compound & space group & case & theory & result & measured \\
\hline
triclinic BaAl2SeI6 & P1, No. 1 & - & r2SCAN+rVV10 & magnetic moment per atom 0.00 μB per atom & - \\
NaHoIn6 & P4/mmm & - & a learned potential, Reuss's bound at 300 K, on a structure that the potential relaxed and DFT didn't & bulk modulus in the Reuss approximation at 300 K computed with a machine-learned force field 42.8 GPa & - \\
hexagonal Y5NiPb3 & P6_3/mcm, No. 193 & - & r²SCAN & mean atomic volume 27.0 Å³/atom & - \\
cubic SrTiO3 & Pm-3m & - & r2SCAN with independent particles and HSE06's gap, at long wavelengths & long-wavelength birefringence in the independent-particle approximation 0.000; index of refraction n(λ → ∞) at the independent-particle level 2.23 & refractive index 2.41 (cubic, 298 K); SrTiO3 (phase not stated): size of the birefringence 0.001 (single crystal, 99% 18O-substituted, ferroelectric, approximate low-temperature maximum, zero field, rotating analyzer) \\
CsNbO3 & C2/m & - & r²SCAN & crystal density 4.92 g/cm3; cohesive energy 5.77 eV atom⁻¹ & - \\
tetragonal BaPd2SbAs & I4mm, No. 107 & - & r2SCAN+rVV10 & crystal density 8.00 g/cm3; energy relative to competing phases 28 meV/atom; cohesive energy 4.24 eV atom⁻¹; N(EF) 0.40 per eV per atom & - \\
rhombohedral LuAlF6 & R-3, No. 148 & - & r2SCAN, of the electrons alone, at long wavelengths & linear birefringence 0.007; index of refraction (n) 1.441 & - \\
Be(NH2)2 & I-42d & - & BSE on r2SCAN & Be K-edge linear dichroism 4.9 Mb; BSE core-exciton binding energy of the first Be K-edge peak -3.6 eV & - \\
rhombohedral Mg2ScSbO6 & R3, No. 146 & - & HSE06 & magnetic moment per atom 0.00 μB per atom & - \\
cubic Cs2NaIrF6 & Fm-3m, No. 225 & - & r2SCAN+rVV10 & crystal density 6.06 g/cm3; energy relative to competing phases -21 meV/atom; cohesive energy 4.15 eV atom⁻¹ & - \\
Li2NiCuP2 & P-4m2 & - & GGA-PBEsol & magnetic moment per atom 0.00 μB per atom & - \\
tetragonal Al4Ge4Si3As5 & P-4m2, No. 115 & - & r²SCAN & crystal density 3.96 g/cm3; energy relative to competing phases 76 meV/atom; cohesive energy 3.89 eV atom⁻¹; N(EF) 0.21 per eV per atom & - \\
Zr5Ge3B & P63/mcm & - & a learned potential, quasi-harmonic to first order, on a structure that the potential relaxed and DFT didn't & αL (directional avg., 300 K, ML potential) 7.7 ×10⁻⁶ K⁻¹; linear thermal expansivity α averaged over 300–1000 K with a machine-learned force field 8.2 ×10⁻⁶ K⁻¹; Grüneisen γ (300 K, ML potential) 1.53; (∂P/∂T)_V at 300 K from a machine-learned interatomic potential 3.23 MPa/K; linear thermal expansion coefficient along the a axis at 300 K from a machine-learning potential 6.3 ×10⁻⁶ K⁻¹; b-axis CTE at 300 K (ML potential) 6.3 ×10⁻⁶ K⁻¹ & - \\
tetragonal BiThTe & I4/mmm, No. 139 & - & GGA-PBEsol & ρ(300 K) 24.4 uOhm cm & - \\
AgZnAsO4 & I-4 & - & r²SCAN & calculated VBM–CBM gap 1.64 eV & - \\
rock-salt manganese sulfide & - & - & HSE06 & calculated lowest direct bandgap 3.46 eV & - \\
orthorhombic Ta2Pt2GaAl & Cmcm, No. 63 & - & HSE06 & formation energy from the elements -0.68 eV atom⁻¹ & - \\
hexagonal Zr5ZnSn3 & P6_3/mcm, No. 193 & - & r²SCAN & crystal density 7.60 g/cm3; energy relative to competing phases -49 meV/atom; cohesive energy 5.06 eV atom⁻¹; N(EF) 0.67 per eV per atom & - \\
orthorhombic gallium phosphate & Pnma, No. 62 & - & r²SCAN & crystal density 4.24 g/cm3; energy relative to competing phases 43 meV/atom; cohesive energy 5.20 eV atom⁻¹ & GaPO4 (trigonal, P3121): density 3.567 g/cm³ \\
cubic Rb2AgScF6 & Fm-3m, No. 225 & - & r2SCAN+rVV10 & crystal density 4.33 g/cm3; energy relative to competing phases 4 meV/atom; cohesive energy 4.66 eV atom⁻¹ & - \\
monoclinic sodium bismuth sulfide & C2/c, No. 15 & - & r²SCAN & mean atomic volume 24.2 Å³/atom & - \\
trigonal InGaSeS & P-3m1, No. 164 & - & GW (G0W0@r2SCAN) & calculated VBM–CBM gap 1.85 eV & - \\
cubic SrIn6Al & Fm-3m, No. 225 & wavelength: 532, thickness: 10 & PBEsol, for the best-conducting or the mean polarisation & first plasmon energy Ep (best-conducting or mean polarisation) 11.22 eV & - \\
hexagonal YHPo & P-6m2, No. 187 & - & HSE06 & mean atomic volume 20.6 Å³/atom & - \\
rhombohedral ruthenium tetroxide & R3c, No. 161 & - & HSE06 & calculated lowest direct bandgap 3.17 eV & - \\
InAl3As4 & P-43m & - & G0W0@r2SCAN & G0W0-corrected r2SCAN minimum direct band gap 2.46 eV; offset of the smallest direct gap above the band gap in G0W0 starting from r2SCAN 0.03 eV & - \\
tetragonal thorium oxysulfide & P4/nmm, No. 129 & temperature: 300 & self-consistent phonons (a learned potential corrected by PBEsol, on DFT's structure as the potential relaxed it when warm) & minimum static SCPH frequency in the superlattice at 300 K with a PBEsol-corrected potential 47 1/cm; lowest static phonon frequency among modes that double the unit cell at 300 K from SCPH using a potential corrected to PBEsol 47 1/cm; static frequency ω of the lowest-lying q = 0 optical phonon at T = 300 K by SCPH on a PBEsol-corrected potential 93 1/cm; anharmonicity measure σ at 300 K (SCPH, PBEsol-corrected potential) 0.20; volume per atom at 300 K (SCPH, PBEsol-corrected ML potential) 17.45 Å³/atom; vibrational free energy at 300 K (SCPH, PBEsol-corrected ML potential) 6.6 meV/atom & volume 17.66 Å³/atom (diffraction) \\
tetragonal Ca2In5Si & P4/mmm, No. 123 & - & r²SCAN & mean atomic volume 24.5 Å³/atom & - \\
tetragonal BaLaSb & I4/mmm, No. 139 & - & r2SCAN+rVV10 & mean atomic volume 37.9 Å³/atom & - \\
BaSrNH & P3m1 & - & DD-r2SCANH with spin-orbit coupling & calculated VBM–CBM gap 3.14 eV & - \\
hexagonal ScFeGe & P-62m, No. 189 & - & r²SCAN & crystal density 5.87 g/cm3; energy relative to competing phases 23 meV/atom; cohesive energy 4.76 eV atom⁻¹; N(EF) 0.24 per eV per atom & - \\
tetragonal SrZnGeO4 & I-4, No. 82 & - & r²SCAN & optical dielectric constant 3.19; frequency of the lowest-lying optic mode at the zone centre 138 1/cm; highest zone-centre vibrational frequency including the LO shift 802 1/cm; mean polar phonon frequency 187 1/cm & - \\